Calculated properties

| Formula | Space group | Case | experimental value | Method | Remark | Result |
|---|---|---|---|---|---|---|
| CdYAsSe | R3m | - | - | HISS+SOC | - | volume 31.4 Å³/atom |
| SrLaZn2Ga2 | P-3m1 | - | - | PBEsol | - | lowest optical phonon at the zone centre (negative if imaginary) 74.75 cm⁻¹; resistivity from phonons at 300 K (in the basal plane) 43.04 μΩ cm; resistivity from phonons at 300 K (along c) 74.73 μΩ cm; electron-phonon coupling constant λ 0.558; electrons' mean free path at 300 K 5.462 nm |
| Sn2ZrS2Se4 | P3m1 | - | - | rVV10 | - | energy of formation -0.73 eV/atom |
| TiRaO3 | Pm-3m | in the unit cell of RaHfO3 | - | LDA | without LO-TO splitting | top optical phonon 406 cm-1 |
| Nb5HfC3N3 | P3m1 | - | - | r²SCAN+SOC | - | energy of formation -1.00 eV/atom |
| HfN | P63/mmc | - | HfN (NaCl type, Fm-3m): Young's modulus 464 GPa; HfN (cubic, Fm-3m): shear modulus 202 GPa | PET-OMAD-S (machine-learned potential) | - | shear modulus (Hill average) 152.7 GPa; Young's modulus (Hill average) 380.1 GPa; elastic constant C11 466.1 GPa; elastic constant C12 160.7 GPa; elastic constant C13 124.1 GPa; elastic constant C33 485.1 GPa |
| Na2CdPb | F-43m | - | - | PBEsol | - | bulk modulus 28 GPa |
| AlGa2Sr2 | Immm | - | - | HSE06 | - | elastic Debye temperature 231.5 K |
| Mg3Pt6Co2Ni | C2/m | - | - | PBEsol | - | energy of mixing from MgPt2Ni and MgPt2Co in the Cmmm structure -1.711 meV/atom; Poisson's ratio (Hill average) 0.306; longitudinal speed of sound in a polycrystal 4.580 km/s; transverse speed of sound in a polycrystal 2.421 km/s; elastic Debye temperature 334.7 K |
| hexagonal diamond Si | P63/mmc | under biaxial strain of +3% in the (10-10) plane | unstrained Si (phase not stated): smallest direct gap 3.4 eV (4.2 K, at the Γ point) | GW (G0W0@r²SCAN) | - | calculated smallest direct gap 1.629 eV |
| ZrYSb2 | C2/m | - | - | r2SCAN | - | density of states within about 0.4 eV of the Fermi level 0.475 states/eV per atom |
| TaRh | Pmma | - | - | PET-OMAD-S (machine-learned potential) | - | volume 15.4 Å³/atom |
| BiInY6O2 | Fm-3m | uniaxial strain ∥ [110]: -0.5% | - | HSE06 | - | volume 21.8 Å³/atom |
| CuMo3 | Immm | - | - | HSE06 | - | lowest optical phonon at the zone centre (negative if imaginary) 130.5 cm⁻¹ |
| HfRhPdZn | I-4m2 | - | - | r2SCAN | - | volume 15.5 Å³/atom |
| MoWNbC3 | Cm | - | - | r2SCAN | - | lattice constant a 7.650 Å; lattice constant b 2.949 Å; lattice constant c 5.872 Å; density 10.51 g/cm³; mean distance to the nearest neighbour 2.183 Å; β of the conventional cell 102.9 ° |
| ordered Sc0.25Ga0.25Al0.5N | P3m1 | - | - | PBEsol | - | elastic Debye temperature 652.2 K |
| CoPd3 | P4/mmm | - | - | PBEsol | without LO-TO splitting | top optical phonon 253 cm-1 |
| Co3Mo | I4/mmm | - | - | r2SCAN | - | density of states within about 0.4 eV of the Fermi level 0.827 states/eV per atom; spin polarisation near the Fermi level -26.83 %; largest spin moment on one atom 1.505 μB |
| WAlN3 | P21/m | - | - | DD-RSH-CAM | - | calculated band gap 2.91 eV |
| ScAl3C3 | P63/mmc | - | volume 11.68 Å³/atom (diffraction) | PBEsol | - | volume 11.5 Å³/atom |
| ordered Mg0.5Hg0.5S | C2/m | - | - | PET-OMat-S (machine-learned potential) | - | volume 24.9 Å³/atom |
| NbAlO4 | F-43m | at p = 2 GPa | NbAlO4 (C2/m) at ambient pressure: static permittivity 12 (ceramic, at microwave frequency) | r2SCAN | - | static permittivity 3.8 |
| Cs2SeF2Cl4 | I4/mmm | - | - | WC | - | calculated band gap 2.63 eV |